DFT results

## monoclinic GeBrF (P2₁/c)
r2SCAN+rVV10 results
energy of formation: -1.37 eV/atom

## monoclinic TlSeCl (P2)
r2SCAN+rVV10 results
energy of formation: -0.78 eV/atom

## rhombohedral barium magnesium carbonate (R-3)
DFT-PBEsol results
energy of formation: -2.23 eV/atom
lab value: BaMg(CO3)2 (R-3c): formation enthalpy = -2351 kJ/mol (298.15 K, temperature dependence of the solubility product)

## trigonal calcium chloride iodide (P3m1)
rev-vdW-DF2 results
energy of formation: -2.12 eV/atom

## HfPtSi (F-43m)
DFT (r2SCAN) results
energy of formation: -1.11 eV/atom

## Pt4Zn3Ge5 (P-43m)
DFT (r2SCAN) results
energy of formation: -0.39 eV/atom

## monoclinic CsClF₄ (C2/m)
hybrid DFT (HSE06) results
energy of formation: -1.39 eV/atom

## cubic CuPtMgLi (F-43m)
DFT (r2SCAN) results
energy of formation: -0.42 eV/atom